SnGe2O6 (C2/c) / DFT-HSE06 / theoretical band gap: 4.23 eV
MgCdSn2As4 (I-4, No. 82) / DFT-HSE06 / theoretical band gap: 0.78 eV
wurtzite-stannite Cu2HgGeS4 (Pmn21) / DFT-HSE06 / theoretical band gap: 1.23 eV; vs measured: band gap 1.6 eV (high-temperature orthorhombic)
chalcopyrite MgSnAs2 (I-42d) / DFT-HSE06 / theoretical band gap: 1.30 eV
bismuth sulfide (R-3m, No. 166) / HSE06+D3 / theoretical band gap: 1.11 eV; vs measured: Bi2S3 (orthorhombic, Pnma): band gap 1.3 eV
RbKTe (P4/nmm, No. 129) / HSE06+D3 / theoretical band gap: 2.81 eV
Rb2S (Pnma) / HSE06+D3 / theoretical band gap: 3.30 eV
La2W2O9 (P-1) / r²SCANh / theoretical band gap: 4.34 eV
Ti2CN (R-3m, No. 166) / DFT-r2SCAN / theoretical band gap: 0.00 eV
hexagonal dysprosium hydroxide (P6_3/m, No. 176) / r²SCANh (remark: 4f levels left out) / theoretical band gap: 5.27 eV
alpha-silver antimony sulfide (C2/c, No. 15) / HSE06 with spin-orbit coupling / theoretical band gap: 1.96 eV; vs measured: band gap 1.7 eV (miargyrite)
defect chalcopyrite HgGa2Se4 (I-4) / TASK / theoretical band gap: 1.98 eV; vs measured: band gap 1.95 eV